Experiment gives SiO2 (P3221) a volume of 12.57 Å³/atom (diffraction).
Task: estimate the DFT (r2SCAN) result for SiO2 [P212121].
Answer: mean atomic volume 15.0 Å³/atom

Task: estimate the DFT (PBEsol) result for intermetallic LiRh6In5 [C2/m, No. 12].
Answer: mean atomic volume 15.7 Å³/atom

Q: What does DFT (r2SCAN) give for lithium magnesium indium fluoride (LiMg2InF8) [P2/c, No. 13]?
A: The mean atomic volume is 11.1 Å³/atom.

Task: estimate the DFT (r2SCAN) result for manganese gold telluride (Mn2AuTe6) [P21/c, No. 14].
Answer: mean atomic volume 27.7 Å³/atom

Q: What does r2SCAN+rVV10 give for TlCu2SiSe4 [I-42m, No. 121]?
A: The mean atomic volume is 22.8 Å³/atom.

Q: What does hybrid DFT (HSE06) give for SiB2O5 [C2, No. 5]?
A: The mean atomic volume is 14.6 Å³/atom.

Task: estimate the DFT (r2SCAN) result for cobalt niobium telluride (Co4NbTe4) [I4/m, No. 87] (NSP calculation).
Answer: mean atomic volume 19.0 Å³/atom

Q: What does r2SCAN+rVV10 give for lead bismuth telluride (PbBiTe2) [R-3m, No. 166]?
A: The mean atomic volume is 33.2 Å³/atom.

Task: estimate the r2SCAN+rVV10 result for Ac2Te3 [Fddd] (no spin).
Answer: mean atomic volume 45.5 Å³/atom

Task: estimate the DFT (r2SCAN) result for HfNi6Pd4ZnAl8 [I-4, No. 82].
Answer: mean atomic volume 13.2 Å³/atom

Task: estimate the DFT (r2SCAN) result for zinc beryllium sulfide (Zn20BeS20) [P1, No. 1].
Answer: mean atomic volume 19.6 Å³/atom

Task: estimate the DFT (r2SCAN) result for intermetallic Zr8Sn [I4/mmm, No. 139].
Answer: mean atomic volume 22.9 Å³/atom

Q: What does r2SCAN+rVV10 give for CdBeSeS [Cc]?
A: The mean atomic volume is 20.3 Å³/atom.

Q: What does DFT (r2SCAN) give for intermetallic Li2TiTaAl4 [P4/mmm, No. 123]?
A: The mean atomic volume is 15.3 Å³/atom.

Q: What does r2SCAN+rVV10 give for ScSb3O6(PO4)2 [R-3m, No. 166]?
A: The mean atomic volume is 13.0 Å³/atom.

Task: estimate the DFT (r2SCAN) result for thorium plutonium titanium nitride (Th3PuTiN5) [Imm2, No. 44].
Answer: mean atomic volume 15.8 Å³/atom

Task: estimate the r2SCAN+U result for NbWO5 [Pnma].
Answer: mean atomic volume 13.8 Å³/atom

Q: What does r2SCAN+rVV10 give for CuTe2O4Br [Pca21, No. 29]?
A: The mean atomic volume is 17.2 Å³/atom.

Q: What does DFT (r2SCAN) give for magnesium ruthenium sulfide (MgRu2S3) [I4/mmm, No. 139]?
A: The mean atomic volume is 19.4 Å³/atom.

Q: What does r2SCAN+rVV10 give for LiScNiGe [F-43m]?
A: The mean atomic volume is 13.5 Å³/atom.

Q: What does hybrid DFT (HSE06) give for rhombohedral thulium carbodiimide?
A: The mean atomic volume is 15.5 Å³/atom.

Task: estimate the DFT (r2SCAN) result for Mo3ReSi8 [Pmn21].
Answer: mean atomic volume 14.0 Å³/atom

Task: estimate the DFT (r2SCAN) result for silver copper tantalum sulfide (AgCu2TaS4) [P-42m, No. 111].
Answer: mean atomic volume 22.9 Å³/atom

Measurements on NaFeO2 (Pna21) find a volume of 13.60 Å³/atom (diffraction).
Q: What does r2SCAN+U+rVV10 give for α-sodium ferrite?
A: The mean atomic volume is 10.5 Å³/atom.